Calculations on triclinic Al4In3N12SbSnZn3 in P1 with DFT-r2SCAN yield an energy of formation of -0.56 eV per atom.
With DFT-r2SCAN, we obtain for rhombohedral Rh7Ru5 in R3m an energy of formation of 0.00 eV per atom.
Calculations on monoclinic HfLi4NiO6 in C2 with DFT-r2SCAN yield an energy of formation of -2.28 eV per atom.
Calculations on tetragonal La2O5SSeZr2 in I4mm with DFT-r2SCAN yield an energy of formation of -3.37 eV per atom.
Calculations on β-aluminum trihydride with DFT-HSE06 yield an energy of formation of -0.05 eV per atom. When it is measured, the formation enthalpy is -8.001 kJ/mol (powder, DSC).
With r2SCAN+rVV10, we obtain for tetragonal AcSi2 in P4_2/mmc an energy of formation of -0.61 eV per atom.
With DFT-r2SCAN, we obtain for hexagonal AgHoO2 in P6_3/mmc an energy of formation of -2.52 eV per atom.
With r2SCAN+rVV10, we obtain for trigonal As2Sb4SeTe2 in P-3m1 an energy of formation of -0.08 eV per atom.
With DFT-r2SCAN, we obtain for orthorhombic Cu8IrPd4Pt19 in Cmmm an energy of formation of -0.12 eV per atom.
With r2SCAN+rVV10, we obtain for orthorhombic Ba3SSn in Pnma an energy of formation of -1.41 eV per atom.
With r2SCAN+rVV10, we obtain for triclinic O22S4Sb3V in P1 an energy of formation of -1.50 eV per atom.
Calculations on monoclinic Y2Ge2O7 (yttrium digermanate) in C2/m with DFT-r2SCAN yield an energy of formation of -2.83 eV per atom.
Calculations on orthorhombic BaCa2O7Ru2 in Cmc2_1 with r2SCAN+rVV10 yield an energy of formation of -2.27 eV per atom.
Calculations on rhombohedral ordered LiGa0.5Al0.5O2 in R-3m with DFT-HSE06 yield an energy of formation of -2.44 eV per atom.
Calculations on KCaSF in Pnma with DFT-r2SCAN yield an energy of formation of -2.60 eV per atom.
Calculations on trigonal CdN40Si8Ta27W in P3m1 with DFT-r2SCAN yield an energy of formation of -1.24 eV per atom.
Calculations on trigonal AlCNSi in P3m1 with r2SCAN+rVV10 yield an energy of formation of -0.50 eV per atom.
With r2SCAN+rVV10, we obtain for trigonal Mo2NaNbS6 in P-3 an energy of formation of -1.17 eV per atom.
Calculations on Na2ThCl6 in P42/mnm with r2SCAN+rVV10 yield an energy of formation of -2.36 eV per atom.
Calculations on orthorhombic LuMoO3 in Pnma with DFT-r2SCAN yield an energy of formation of -2.76 eV per atom.
With r2SCAN+rVV10, we obtain for monoclinic AcSe2 in P2_1/c an energy of formation of -2.08 eV per atom.
Calculations on cubic BInMn3 in Pm-3m with DFT-r2SCAN yield an energy of formation of -0.15 eV per atom.
Calculations on monoclinic ordered Cd0.5Zn0.5P2 in P2_1/c with DFT-r2SCAN yield an energy of formation of -0.27 eV per atom.
With DFT-r2SCAN, we obtain for hexagonal GeMnNi in P-62m an energy of formation of -0.34 eV per atom.